Relaxed structures from a DFT study of K on Ti's site in SrTiO3 (Pm-3m)

They can include metastable forms and reference structures, such as a clean host or a free molecule. Learned potentials proposed many of the starting structures, and made any amorphous part.

A periodic cell (KO36Sr12Ti11, charge -3), relaxed in r2SCAN with forces of up to 0.16 eV/Å left:
60
Lattice="3.9067 7.8133 3.9067 3.9067 3.9067 -7.8133 -3.9067 7.8133 -3.9067" pbc="T T T"
O -0.002 9.931 -9.731
Sr -0.004 11.674 -7.86
Sr 0 7.817 -7.816
Sr 3.962 7.789 -7.756
O 2.005 9.915 -7.81
Sr 3.879 11.737 -7.836
Sr 3.901 15.652 -7.767
O 1.722 13.39 -7.546
O 3.659 5.49 -5.979
O 2.178 7.829 -5.982
O 0.04 9.575 -5.983
O 3.895 13.488 -5.953
O 2.133 15.626 -5.985
Ti -1.912 9.748 -5.87
O 3.881 10.114 -5.871
Ti 1.938 5.887 -5.846
O -0.036 6.146 -5.779
Ti 1.993 9.815 -5.835
Ti 1.972 13.693 -5.821
O -2.116 7.842 -5.685
O 5.649 15.572 -5.746
O 5.491 8.083 -5.609
O 1.756 11.698 -5.589
O -1.804 10.154 -4.152
Sr 0.068 7.866 -3.953
Sr 0.005 3.881 -3.86
O 1.962 6.06 -3.894
Sr -3.87 7.774 -3.902
O 1.977 9.588 -3.916
O 5.926 10.02 -3.885
Sr 3.942 11.742 -3.938
Sr 0.029 11.776 -3.864
O 5.7 13.579 -3.918
O 1.903 17.446 -3.946
Sr 3.886 7.748 -3.826
O 2.005 13.835 -3.842
O 2.161 3.961 -2.238
O -1.631 7.548 -2.245
O 2.321 11.756 -2.108
O 3.96 9.506 -2.019
Ti 5.84 9.817 -1.956
O 0.005 13.512 -1.98
O 0.001 2.136 -1.868
O 0.022 5.526 -1.934
Ti -1.918 5.827 -1.935
Ti 1.963 5.816 -1.94
Ti 1.993 9.74 -1.929
K -1.916 9.765 -1.937
O 0.286 10.22 -1.87
Ti 2.009 13.612 -1.923
O 3.857 6.081 -1.771
O 1.706 7.821 -1.835
O 5.542 11.707 -1.797
O 1.892 5.733 0.006
Sr 3.936 7.83 0.039
O 2.106 9.875 0.013
O 1.893 13.403 -0.017
O 2.142 7.87 1.839
Ti 1.96 5.888 1.959
Ti 1.98 9.77 1.974

A periodic cell (KO36Sr12Ti11, charge -1), relaxed in r2SCAN with forces of up to 0.15 eV/Å left:
60
Lattice="3.9067 7.8133 3.9067 3.9067 3.9067 -7.8133 -3.9067 7.8133 -3.9067" pbc="T T T"
O 0.003 9.834 -9.73
Ti 1.943 9.766 -9.742
K 1.95 13.553 -9.035
Sr -0.174 11.495 -7.858
O 2.006 9.948 -7.833
Sr 0.076 7.864 -7.746
O 0.673 13.641 -7.051
O 3.856 13.574 -6.335
O 3.714 5.769 -6.105
O 2.09 15.603 -6.077
O 2.05 7.873 -6.013
O 0.022 9.722 -5.987
Ti 1.951 5.839 -5.856
Ti 1.985 9.797 -5.866
O 3.923 9.921 -5.86
O -2.051 7.836 -5.752
Ti -1.923 9.761 -5.761
O 5.711 15.58 -5.781
O -0.017 6.086 -5.736
O 5.754 8.01 -5.703
O 1.92 11.771 -5.729
O 0.027 13.75 -5.736
Ti 2.136 13.667 -5.714
Sr 3.794 7.972 -4.009
O 1.909 9.693 -3.96
O -1.803 9.926 -3.995
O 5.561 13.571 -3.978
Sr 0.028 3.9 -3.896
O 1.985 6.007 -3.911
Sr -3.808 7.852 -3.855
Sr 0.011 7.919 -3.887
O 6.017 10.003 -3.931
Sr 3.969 11.638 -3.897
O 2.182 13.854 -3.918
Sr 0.009 11.643 -3.808
O -1.799 7.601 -2.259
O 2.044 3.919 -2.149
O 3.982 9.632 -2.147
O 2.184 11.761 -2.135
O 0.071 13.615 -2.085
O 0.015 5.672 -1.955
Ti 1.853 5.823 -1.987
Ti 5.85 9.712 -1.971
O 1.891 7.802 -1.896
Ti 1.993 9.773 -1.91
Ti 2.039 13.663 -1.882
O -0.008 2.068 -1.792
O 0.228 9.973 -1.846
O 5.7 11.726 -1.832
O 2.012 5.776 -0.07
O 5.779 9.633 -0.064
Sr 0.177 7.66 -0.009
Sr 3.945 7.844 0.04
O 2.229 9.882 -0.031
Sr 0.087 11.795 -0.008
O 1.915 13.444 -0.034
Sr 0.139 3.848 0.133
O 2.04 7.873 1.773
Ti 2.055 5.875 1.983
Ti 2.019 9.785 1.975

A periodic cell (KO36Sr12Ti11, charge -2, atomic moments summing to 0.9 μB), relaxed in r2SCAN with forces of up to 0.25 eV/Å left:
60
Lattice="3.9067 7.8133 3.9067 3.9067 3.9067 -7.8133 -3.9067 7.8133 -3.9067" pbc="T T T"
Ti 1.921 9.738 -9.797
O -0.008 9.966 -9.761
Sr 3.838 15.589 -7.878
Sr 3.795 7.874 -7.79
O 1.921 9.837 -7.777
Sr 0.092 11.709 -7.828
Sr 3.844 11.761 -7.833
O 1.947 13.463 -7.661
O 2.144 15.626 -6.01
O 2.171 7.787 -5.904
O 0.033 9.545 -5.851
Ti -1.94 9.684 -5.948
Ti 5.824 9.768 -5.879
O 3.892 10.027 -5.949
Ti 1.95 13.716 -5.89
Ti 5.848 13.667 -5.867
O 3.64 5.386 -5.815
Ti 1.932 5.838 -5.848
O -0.046 6.137 -5.808
Ti 1.963 9.78 -5.843
O 3.905 13.52 -5.815
O 5.725 15.566 -5.68
O 1.791 11.701 -5.647
O 5.637 8.045 -5.532
O -2.073 7.889 -5.441
O -1.899 10.663 -4.349
Sr 3.912 11.732 -3.963
Sr 0.106 7.812 -3.926
Sr 3.903 7.756 -3.866
O 2.092 9.606 -3.903
O 5.819 10.019 -3.859
Sr 7.691 11.671 -3.924
Sr 0.118 11.876 -3.857
O 5.799 13.545 -3.876
Sr 3.915 15.601 -3.935
O 1.984 17.357 -3.908
O 1.898 5.996 -3.849
O 1.936 13.9 -3.812
O 2.168 3.912 -2.266
K -1.999 9.74 -2.275
O -1.513 7.531 -2.086
O 2.275 11.769 -2.094
O 0.003 2.056 -1.967
Ti 1.974 9.775 -1.961
Ti 5.81 9.807 -1.976
O 0.243 10.141 -2.031
O 0.054 5.521 -1.884
Ti 1.91 5.884 -1.938
O 3.898 6.038 -1.889
O 3.943 9.476 -1.889
O 0.014 13.582 -1.9
Ti 1.995 13.643 -1.914
O 1.741 7.809 -1.819
O 5.482 11.668 -1.774
O 1.989 5.748 0.005
Sr 3.876 7.795 0.022
O 1.956 9.897 0.015
O 1.923 13.389 0.026
Sr 3.866 11.694 0.06
O 2.101 7.857 1.864

A periodic cell (KO78Sr26Ti25, charge -3), relaxed in r2SCAN:
130
Lattice="11.72 3.9067 0 0 11.72 -3.9067 3.9067 0 11.72" pbc="T T T"
O 2.289 11.433 -2.311
O 3.938 9.434 -1.957
Ti 1.95 9.737 -1.951
Ti 9.767 9.771 -1.958
O 9.939 11.693 -2.046
O 7.862 13.39 -2.042
Ti 9.728 13.698 -1.97
Ti 5.819 9.759 -1.941
O 7.802 9.916 -1.939
O 5.635 11.705 -1.878
O 11.712 13.828 -1.925
O 1.772 7.746 -1.811
O 2.11 2.339 -0.276
Sr 7.835 3.885 -0.061
Sr 3.966 3.936 0
O 1.912 5.683 -0.014
O 9.57 5.775 -0.007
O 5.89 5.96 -0.009
Sr 3.919 7.786 0.011
Sr 7.804 7.824 0.013
Sr 11.761 7.786 0.023
O 5.836 9.664 -0.017
O 9.773 9.871 0.007
O 1.975 9.954 0
Sr 3.862 11.729 -0.008
Sr 7.819 11.704 -0.015
Sr 11.703 11.74 -0.016
O 9.721 13.578 0.001
O 6.221 3.954 1.832
O 11.45 5.471 1.822
O 2.114 7.88 1.793
O 5.997 11.726 1.79
O 3.898 5.697 1.915
Ti 9.732 5.849 1.943
O 9.966 7.835 1.874
O 7.804 9.624 1.928
Ti 9.809 9.766 1.942
O 11.716 13.56 1.894
K 1.969 1.943 1.954
Ti 5.887 1.952 1.96
Ti 5.899 5.821 1.967
Ti 1.954 5.879 1.954
O 7.755 6.155 2.036
O 5.669 7.843 2.039
Ti 5.862 9.749 1.961
Ti 1.957 9.777 1.953
O 3.904 9.953 1.965
O 11.67 10.109 1.951
O 9.562 11.746 2.048
Ti 9.754 13.65 1.954
O 4.184 2.398 2.05
O 9.42 3.867 2.064
O 1.569 4.183 2.251
O 6.034 2.044 3.902
Sr 3.893 3.948 3.933
Sr 11.647 3.875 3.893
O 5.774 5.725 3.893
O 9.786 5.952 3.935
O 1.998 6.14 3.949
Sr 3.924 7.823 3.896
Sr 7.828 7.838 3.908
O 9.744 9.675 3.905
O 5.882 9.913 3.883
Sr 3.901 11.709 3.913
Sr 7.788 11.699 3.879
Sr 11.714 11.741 3.911
O 13.644 13.474 3.929
O 9.877 13.772 3.89
Sr 7.791 3.919 3.959
Sr 11.671 7.767 4
O 1.736 1.605 4.179
O 5.96 7.808 5.625
O 13.758 7.829 5.722
O 3.908 1.854 5.774
Ti 5.862 1.93 5.844
O 9.867 3.916 5.771
O 7.785 5.76 5.814
O 3.909 9.658 5.802
O 11.711 9.658 5.835
Ti 13.679 9.782 5.84
O 9.873 11.712 5.759
Ti 9.758 13.677 5.842
Ti 13.672 13.66 5.849
O 7.82 2.113 5.949
Ti 9.774 5.849 5.88
Ti 13.67 5.835 5.899
Ti 5.862 5.868 5.867
O 3.89 5.974 5.905
O 9.642 7.821 5.949
Ti 5.854 9.739 5.88
Ti 9.767 9.76 5.858
O 7.808 9.875 5.87
O 11.733 13.774 5.886
O 5.733 3.92 5.951
O 5.767 11.708 6.001
O 11.666 5.993 6.055
O 13.56 11.726 6.068
O 13.569 3.879 6.191
O 5.776 1.786 7.738
Sr 7.871 11.741 7.711
Sr 3.908 3.909 7.804
Sr 7.83 3.904 7.787
Sr 11.697 3.902 7.834
O 9.629 5.761 7.824
O 5.878 6.065 7.775
Sr 3.885 7.794 7.825
Sr 7.815 7.784 7.812
Sr 11.744 7.83 7.842
O 5.805 9.466 7.753
O 13.634 9.633 7.825
O 9.771 9.863 7.806
Sr 3.927 11.672 7.796
Sr 11.709 11.69 7.808
O 9.746 13.574 7.775
O 13.743 13.803 7.815
O 13.736 6.028 7.883
O 5.952 3.939 9.417
O 7.846 1.822 9.583
Ti 5.863 1.965 9.729
O 13.781 3.895 9.666
O 3.89 5.674 9.738
O 11.693 5.699 9.666
O 9.953 7.791 9.661
O 3.886 2.05 9.836
O 9.65 3.896 9.848
Ti 5.856 5.839 9.767
Ti 9.779 5.874 9.764
Ti 13.675 5.872 9.779
O 7.801 5.976 9.82
O 13.514 7.81 9.912

A periodic cell (KO78Sr26Ti25, charge -1), relaxed in r2SCAN with forces of up to 0.10 eV/Å left:
130
Lattice="11.72 3.9067 0 0 11.72 -3.9067 3.9067 0 11.72" pbc="T T T"
O 2.079 11.513 -2.204
O 9.842 11.695 -2.078
O 7.872 13.537 -2.149
O 3.94 9.588 -1.996
Ti 5.872 9.742 -1.96
Ti 9.733 13.637 -1.978
O 1.879 7.748 -1.854
Ti 9.792 9.738 -1.948
Ti 1.96 9.757 -1.934
O 7.824 9.817 -1.924
O 5.799 11.693 -1.899
O 11.713 13.684 -1.887
O 2.121 2.07 -0.107
Sr 7.817 3.869 0.003
O 1.918 5.761 -0.003
O 9.544 5.766 -0.015
O 5.939 5.945 -0.033
Sr 3.933 7.785 0.001
Sr 7.827 7.821 0.019
O 5.814 9.686 -0.019
O 2.018 9.9 -0.001
O 9.804 9.894 -0.008
Sr 4.048 11.561 -0.003
Sr 7.826 11.699 -0.021
Sr 11.73 11.702 -0.006
O 9.661 13.582 -0.011
Sr 0.087 0.025 0.071
Sr 3.893 3.857 0.108
Sr 11.832 7.735 0.124
O 11.529 5.756 1.75
O 2.055 7.892 1.819
O 5.926 11.737 1.831
O 6.058 3.946 1.868
O 3.919 5.809 1.896
O 9.845 7.873 1.869
O 7.805 9.712 1.878
Ti 9.772 9.787 1.928
O 11.712 13.63 1.858
Ti 5.879 1.951 1.999
Ti 9.774 5.84 1.996
Ti 1.972 5.878 1.977
Ti 5.908 5.862 1.956
O 7.772 6.053 2.018
O 5.756 7.844 2.007
Ti 1.974 9.767 1.959
Ti 5.881 9.758 1.977
O 3.917 9.883 2.005
O 11.685 9.992 2.005
O 9.618 11.764 2.032
Ti 9.759 13.662 1.99
O 4.118 2.148 2.069
O 9.609 3.893 2.071
O 1.781 4.112 2.153
K 1.934 1.856 2.739
O 6.138 2.017 3.886
Sr 11.551 3.678 3.882
Sr 7.804 3.918 3.915
Sr 3.994 4.019 3.893
O 5.8 5.797 3.894
O 9.752 5.975 3.924
O 2.001 6.1 3.937
Sr 3.919 7.839 3.888
Sr 7.794 7.844 3.89
Sr 11.6 8.028 3.868
O 9.681 9.728 3.906
O 5.94 9.848 3.886
Sr 7.798 11.708 3.915
Sr 11.716 11.763 3.922
O 13.602 13.584 3.901
O 9.901 13.769 3.889
Sr 3.939 11.652 3.973
O 12.339 5.851 4.724
O 3.86 1.889 5.398
O 9.821 3.923 5.736
O 5.962 7.8 5.712
O 13.792 7.821 5.696
O 3.918 9.667 5.746
O 7.773 5.756 5.829
O 11.718 9.693 5.814
O 9.852 11.723 5.776
Ti 5.906 1.96 5.869
O 5.723 3.914 5.891
Ti 5.8 5.886 5.877
Ti 9.613 5.857 5.86
O 3.898 5.981 5.899
O 9.666 7.819 5.915
Ti 5.856 9.758 5.9
Ti 9.728 9.784 5.876
Ti 13.656 9.776 5.856
O 7.813 9.859 5.929
O 5.783 11.695 5.926
Ti 9.756 13.675 5.885
Ti 13.681 13.674 5.885
O 11.735 13.753 5.929
O 7.796 2.077 6.025
O 13.653 3.96 5.971
O 11.712 5.94 6.046
Ti 13.849 5.872 6.018
O 13.588 11.738 6.019
O 5.605 1.87 7.719
Sr 11.73 3.86 7.832
O 9.738 5.786 7.766
O 5.885 5.954 7.792
O 13.919 6.007 7.821
Sr 3.892 7.812 7.842
Sr 7.799 7.813 7.836
O 5.791 9.543 7.77
O 13.637 9.636 7.806
O 9.826 9.828 7.804
Sr 11.697 11.69 7.809
O 9.69 13.604 7.772
O 13.811 13.815 7.796
Sr 7.821 3.913 7.86
Sr 3.975 3.965 7.892
Sr 11.723 7.856 7.854
Sr 7.788 11.792 7.868
O 7.824 1.868 9.56
O 5.938 3.906 9.613
O 13.754 3.915 9.642
O 11.732 5.765 9.59
O 3.908 5.763 9.733
O 9.886 7.79 9.662
Ti 5.873 1.965 9.841
O 9.692 3.904 9.823
Ti 9.805 5.847 9.773
Ti 5.886 5.862 9.804
O 7.831 5.928 9.776
O 3.893 2.023 9.942
Ti 13.697 5.849 9.864
O 13.582 7.805 9.868

A periodic cell (KO78Sr26Ti25, charge -2, atomic moments summing to 0.9 μB), relaxed in r2SCAN:
130
Lattice="11.72 3.9067 0 0 11.72 -3.9067 3.9067 0 11.72" pbc="T T T"
O 2.415 11.465 -2.143
Ti 1.948 9.777 -1.978
Ti 9.753 9.816 -1.967
O 7.832 9.926 -1.953
O 9.968 11.722 -2.011
O 11.731 13.885 -1.967
O 3.975 9.424 -1.917
Ti 5.826 9.766 -1.927
O 7.868 13.4 -1.912
Ti 9.724 13.727 -1.944
O 1.79 7.777 -1.793
O 5.684 11.704 -1.846
O 1.998 2.868 -0.463
Sr 7.833 3.921 -0.06
Sr 4.05 4.027 0.017
O 1.974 5.75 0.004
O 9.696 5.806 0.007
O 5.861 6 0.011
Sr 3.919 7.815 0.043
Sr 7.818 7.841 0.011
Sr 11.624 7.927 -0.016
O 5.906 9.653 0.019
O 1.94 9.906 0.017
O 9.742 9.867 0.024
Sr 7.824 11.713 0.004
Sr 3.86 11.761 -0.033
Sr 11.704 11.776 0.012
O 9.811 13.623 0.021
K 1.913 1.96 1.624
O 6.178 3.965 1.846
O 6.004 11.746 1.796
Ti 5.889 1.972 1.944
O 4.156 2.309 1.928
Ti 9.73 5.872 1.948
O 9.948 7.849 1.905
O 2.107 7.896 1.858
Ti 1.966 9.778 1.937
O 3.923 9.961 1.938
O 11.694 10.053 1.927
O 9.405 3.884 2.028
O 11.446 5.462 2.024
O 3.923 5.762 1.975
Ti 1.95 5.879 1.952
Ti 5.898 5.861 1.977
O 7.758 6.155 1.991
O 7.819 9.667 2.01
Ti 5.858 9.782 1.972
Ti 9.79 9.79 1.959
O 9.61 11.76 2.048
O 11.726 13.586 1.994
Ti 9.766 13.687 1.96
O 5.704 7.876 2.126
O 1.708 4.167 2.303
O 5.914 2.094 3.926
Sr 3.839 3.886 3.857
Sr 7.794 3.933 3.948
Sr 11.731 3.925 3.939
O 5.845 5.727 3.932
Sr 3.907 7.828 3.918
Sr 7.824 7.845 3.914
Sr 11.691 7.774 3.947
O 9.799 9.699 3.92
O 5.842 10.007 3.946
Sr 3.852 11.72 3.892
Sr 7.848 11.706 3.883
Sr 11.729 11.76 3.907
O 13.728 13.556 3.935
O 9.782 13.782 3.912
O 9.673 5.972 3.95
O 13.684 10.059 3.969
O 1.964 1.778 4.055
O 5.96 7.837 5.678
Ti 5.86 1.944 5.826
O 9.874 3.933 5.797
Ti 13.676 5.857 5.831
O 13.778 7.855 5.763
Ti 13.686 9.79 5.832
O 9.901 11.722 5.778
Ti 13.663 13.673 5.845
O 11.74 13.785 5.812
O 3.933 1.871 5.915
O 7.828 2.114 5.88
Ti 5.852 5.842 5.87
O 7.794 5.777 5.912
Ti 9.766 5.873 5.854
O 3.911 5.988 5.89
O 11.694 5.997 5.898
O 3.925 9.714 5.9
Ti 5.864 9.74 5.89
O 11.728 9.669 5.886
Ti 9.795 9.774 5.861
O 7.818 9.901 5.856
Ti 9.767 13.692 5.857
O 5.761 3.921 6.024
O 9.659 7.837 5.961
O 13.558 3.918 6.076
O 13.585 11.752 6.05
O 5.789 11.78 6.234
O 5.891 1.743 7.793
Sr 3.871 3.926 7.808
Sr 7.87 3.923 7.79
Sr 11.714 3.933 7.826
O 9.744 5.784 7.827
O 5.848 6.033 7.822
Sr 3.889 7.823 7.819
Sr 7.835 7.791 7.81
Sr 11.752 7.837 7.81
O 5.879 9.498 7.804
O 13.686 9.684 7.84
O 9.771 9.868 7.822
Sr 7.947 11.692 7.761
Sr 11.739 11.72 7.824
O 9.882 13.581 7.795
O 13.662 13.786 7.832
O 13.653 6.008 7.864
O 5.97 3.93 9.423
O 7.849 1.8 9.743
Ti 5.864 1.885 9.662
O 3.9 2.007 9.74
O 13.766 3.91 9.704
O 10.002 7.804 9.668
O 3.913 5.709 9.8
O 11.717 5.721 9.758
Ti 5.85 5.931 9.788
Ti 9.793 5.91 9.757
Ti 13.675 5.889 9.75
O 7.827 5.998 9.784
O 9.672 3.913 9.862
O 13.557 7.827 9.891
Sr 15.502 3.87 11.71

A periodic cell (KO36Sr12Ti11, charge -1), relaxed in r2SCAN with forces of up to 0.13 eV/Å left:
60
Lattice="3.9067 7.8133 3.9067 3.9067 3.9067 -7.8133 -3.9067 7.8133 -3.9067" pbc="T T T"
O 1.917 7.725 -9.606
Sr 0.13 11.752 -7.916
Sr 3.658 7.912 -7.74
O 1.776 9.757 -7.744
O 2.062 13.534 -7.72
O 3.888 9.922 -6.056
Ti -1.932 9.591 -5.998
O 2.077 15.605 -6
O 3.897 17.632 -5.967
Ti 1.956 5.79 -5.855
O -0.029 6.039 -5.9
Ti 1.956 13.668 -5.942
O 2.024 7.799 -5.819
Ti 1.915 9.76 -5.819
O 3.732 5.728 -5.671
O 5.754 7.974 -5.703
O 1.852 11.71 -5.691
O 3.926 13.556 -5.74
O -0.008 9.631 -5.598
O -2.019 7.859 -5.369
Sr 3.973 7.707 -3.987
Sr 3.924 11.719 -3.958
Sr 3.954 15.528 -3.974
Sr 0.108 7.705 -3.902
O 2.257 9.672 -3.899
O 5.714 9.912 -3.883
Sr 7.636 11.581 -3.929
O 5.924 13.558 -3.871
O 2.141 17.319 -3.887
O 1.795 5.832 -3.831
Sr 0.183 11.877 -3.842
O 1.881 13.886 -3.815
K -2.009 9.738 -2.761
O 2.108 3.875 -2.138
O 0.216 9.943 -2.123
O 2.179 11.745 -2.077
Ti -1.984 5.81 -1.991
O 3.913 5.951 -2.017
O -1.748 7.577 -1.996
Ti 5.827 9.715 -2.014
Ti 1.99 9.788 -2.001
Ti 1.934 5.953 -1.943
O 1.851 7.806 -1.898
Ti 1.991 13.646 -1.918
O 0.047 5.66 -1.769
O 5.705 11.661 -1.806
O 0.036 13.611 -1.813
O 3.971 9.599 -1.748
O 1.936 3.292 -0.803
Sr -0.07 7.852 -0.086
Sr -0.085 11.615 -0.116
O 2.132 5.85 -0.011
Sr 3.859 7.78 -0.013
O 1.885 9.847 0.008
Sr 3.887 11.666 0.019
O 2.062 13.41 0.035
Ti 1.899 5.833 1.887
O 2.066 7.835 1.911
Ti 1.943 9.732 1.921
O 3.97 9.77 1.866

A periodic cell (KO36Sr12Ti11, charge -1), relaxed in HSE06:
60
Lattice="3.9067 7.8133 3.9067 3.9067 3.9067 -7.8133 -3.9067 7.8133 -3.9067" pbc="T T T"
O 0.01 9.84 -9.732
Ti 1.939 9.775 -9.732
K 1.94 13.572 -9.073
O 2.005 9.916 -7.832
Sr -0.183 11.491 -7.843
Sr 4.034 7.754 -7.675
Sr 0.084 7.855 -7.737
O 0.675 13.643 -7.045
O 3.846 13.577 -6.32
O 3.688 5.771 -6.115
O 2.101 15.609 -6.068
O 2.043 7.878 -5.992
O 0.02 9.724 -5.986
Ti 1.989 9.8 -5.86
O 3.917 9.924 -5.857
Ti 1.952 5.832 -5.848
O -0.027 6.081 -5.753
O -2.049 7.839 -5.76
Ti -1.919 9.755 -5.759
O 0.035 13.756 -5.763
O 5.713 15.574 -5.798
O 5.744 8.032 -5.722
O 1.92 11.77 -5.739
Ti 2.137 13.663 -5.711
Sr 3.787 7.973 -3.998
O 1.92 9.698 -3.966
O -1.807 9.926 -4.019
O 5.572 13.578 -3.985
Sr 0.03 3.893 -3.896
O 1.968 5.994 -3.911
Sr 0.016 7.909 -3.886
O 6.018 9.998 -3.934
Sr 3.976 11.644 -3.886
O 2.176 13.844 -3.928
Sr -3.81 7.848 -3.848
Sr 0.008 11.645 -3.805
O -1.783 7.584 -2.245
O 2.046 3.92 -2.144
O 3.991 9.629 -2.146
O 2.19 11.765 -2.124
O 0.069 13.619 -2.081
Ti 1.836 5.818 -1.982
Ti 5.846 9.701 -1.97
O 0.021 5.663 -1.949
O 1.885 7.803 -1.904
Ti 1.981 9.773 -1.905
O 0.244 9.986 -1.857
Ti 2.043 13.659 -1.879
O -0.011 2.065 -1.807
O 5.698 11.73 -1.837
O 2.003 5.791 -0.076
O 5.786 9.64 -0.079
Sr 0.188 7.658 0.019
Sr 3.943 7.845 0.047
O 2.225 9.875 -0.039
Sr 0.108 11.795 0.014
O 1.917 13.458 -0.042
O 2.039 7.88 1.777
Ti 2.062 5.87 1.991
Ti 2.03 9.787 1.981

A periodic cell (KO36Sr12Ti11, charge -2, net moment 1 μB), relaxed in HSE06:
60
Lattice="3.9067 7.8133 3.9067 3.9067 3.9067 -7.8133 -3.9067 7.8133 -3.9067" pbc="T T T"
Ti 1.918 9.742 -9.799
O -0.005 9.947 -9.761
Sr 3.847 15.595 -7.864
Sr 3.793 7.884 -7.812
O 1.928 9.831 -7.774
Sr 0.079 11.704 -7.822
Sr 3.846 11.749 -7.828
O 1.946 13.466 -7.644
O 2.135 15.623 -6
Ti 1.939 5.84 -5.855
O 2.157 7.787 -5.908
Ti -1.946 9.686 -5.949
Ti 5.82 9.765 -5.881
O 3.89 10.016 -5.939
Ti 1.948 13.716 -5.899
O 3.633 5.42 -5.812
O -0.055 6.119 -5.801
O 0.039 9.544 -5.85
Ti 1.953 9.784 -5.846
O 3.905 13.525 -5.817
O 1.796 11.695 -5.651
O 5.733 15.558 -5.687
O 5.643 8.064 -5.534
O -2.07 7.899 -5.449
O -1.905 10.666 -4.36
Sr 3.911 11.735 -3.962
Sr 0.107 7.796 -3.936
Sr 3.9 7.768 -3.87
O 2.091 9.61 -3.904
Sr 7.682 11.659 -3.932
Sr 0.111 11.875 -3.877
O 5.798 13.545 -3.877
Sr 3.924 15.595 -3.936
O 1.99 17.364 -3.899
O 1.901 5.992 -3.847
O 5.821 10.014 -3.848
O 1.936 13.89 -3.802
K -1.987 9.75 -2.266
O 2.17 3.91 -2.247
O -1.539 7.52 -2.091
O 2.259 11.768 -2.091
O 0.001 2.042 -1.973
Ti 1.967 9.775 -1.964
Ti 5.802 9.806 -1.979
O 0.26 10.126 -2.017
O 0.064 5.541 -1.889
Ti 1.908 5.895 -1.942
O 3.9 6.034 -1.89
O 3.952 9.492 -1.889
O 0.016 13.592 -1.899
Ti 1.998 13.633 -1.919
O 1.755 7.804 -1.828
O 5.512 11.666 -1.766
O 1.989 5.772 0.009
Sr 3.87 7.794 0.017
O 1.961 9.887 0.014
O 1.927 13.391 0.026
Sr 3.87 11.691 0.062
O 2.09 7.864 1.873
Ti 1.941 9.757 1.941

A periodic cell (KO36Sr12Ti11, charge -3), relaxed in HSE06:
60
Lattice="3.9067 7.8133 3.9067 3.9067 3.9067 -7.8133 -3.9067 7.8133 -3.9067" pbc="T T T"
O -0.001 9.929 -9.73
Sr 0.005 7.814 -7.817
O 2.006 9.909 -7.813
Sr -0.003 11.669 -7.842
Sr 3.895 11.726 -7.815
Sr 3.925 15.659 -7.766
O 1.743 13.359 -7.531
O 3.644 5.478 -5.965
O 2.169 7.824 -5.985
O 0.04 9.575 -5.984
O 2.132 15.617 -5.995
Ti -1.914 9.745 -5.861
O 3.874 10.11 -5.872
O 3.893 13.492 -5.935
Ti 1.949 5.883 -5.85
O -0.041 6.137 -5.788
Ti 1.992 9.816 -5.833
Ti 5.865 9.788 -5.844
Ti 1.971 13.691 -5.831
O -2.12 7.849 -5.69
O 5.654 15.568 -5.745
O 5.489 8.101 -5.594
O 1.753 11.685 -5.581
O -1.814 10.163 -4.17
Sr 0.073 7.849 -3.961
O 1.911 17.451 -3.951
Sr 0.001 3.884 -3.859
O 1.954 6.066 -3.893
O 1.98 9.577 -3.919
O 5.928 10.029 -3.879
Sr 3.942 11.739 -3.938
Sr 0.028 11.782 -3.872
O 5.711 13.574 -3.919
Sr 3.88 7.766 -3.82
O 1.994 13.831 -3.84
O -1.619 7.534 -2.251
O 2.161 3.971 -2.237
O 2.314 11.765 -2.11
O 3.963 9.513 -2.012
Ti 5.837 9.818 -1.953
O 0.001 13.516 -1.977
O -0.003 2.138 -1.883
O 0.025 5.53 -1.932
Ti -1.911 5.839 -1.941
Ti 1.963 5.814 -1.943
Ti 1.983 9.745 -1.927
K -1.921 9.77 -1.94
O 0.3 10.221 -1.88
Ti 2.013 13.612 -1.929
O 3.852 6.08 -1.784
O 1.718 7.827 -1.829
O 5.543 11.7 -1.791
Sr 0.043 3.896 0.044
O 1.891 5.74 0.008
Sr 3.936 7.827 0.038
O 2.097 9.878 0.012
O 1.895 13.407 -0.022
Sr 0.026 15.585 -0.003
O 2.137 7.876 1.837
Ti 1.983 9.772 1.975

A periodic cell (KO36Sr12Ti11, charge -2, net moment 1 μB), relaxed in HSE06:
60
Lattice="3.9067 7.8133 3.9067 3.9067 3.9067 -7.8133 -3.9067 7.8133 -3.9067" pbc="T T T"
O 0.032 9.87 -9.761
K 1.638 13.718 -9.799
O 1.865 7.776 -9.64
O 2.034 9.841 -7.781
Sr 0.09 11.556 -7.721
O 1.998 13.356 -7.559
O 2.399 7.778 -5.955
O 2.097 15.641 -6.024
O 0.118 9.526 -5.929
Ti -1.974 9.742 -5.893
Ti 5.805 9.813 -5.876
O 3.927 10.115 -5.87
Ti 5.83 13.687 -5.855
O 3.451 5.005 -5.769
Ti 1.858 5.974 -5.845
O 0.002 6.143 -5.842
Ti 1.994 9.78 -5.832
O 3.935 13.543 -5.78
Ti 1.928 13.634 -5.841
O -2.088 7.844 -5.701
O 1.774 11.679 -5.578
O 5.684 8.127 -5.449
O -1.837 10.13 -4.188
Sr 3.898 15.629 -3.969
O 2.038 17.447 -3.958
O 1.913 6.169 -3.88
Sr -0.02 7.915 -3.883
O 2.046 9.575 -3.907
Sr -0.028 11.758 -3.864
Sr 3.924 11.752 -3.901
O 5.875 13.626 -3.89
Sr 3.872 7.862 -3.773
O 5.89 10.093 -3.837
O 1.982 13.856 -3.841
O 2.162 3.976 -2.237
O -1.631 7.581 -2.107
O 2.197 11.77 -2.097
O 0.038 2.123 -2.012
O 0.069 5.618 -1.955
Ti 1.947 5.833 -2.006
Ti -1.956 5.863 -1.992
Ti 5.862 9.723 -1.973
O 0.176 10.02 -1.994
Ti 1.929 13.661 -1.959
O 3.916 6.034 -1.878
O 3.979 9.642 -1.918
Ti 1.919 9.775 -1.936
O 0.034 13.579 -1.95
O 1.859 7.845 -1.773
O 5.553 11.767 -1.765
Sr -0.005 3.957 -0.133
Sr -0.015 7.839 -0.063
O 1.943 5.722 0.016
Sr 3.897 7.828 0.003
O 1.954 9.931 0.012
Sr -0.036 11.698 -0.049
Sr 3.861 11.704 0.033
O 1.951 13.472 -0.017
O 2.174 7.902 1.846
Sr 3.876 7.752 3.833
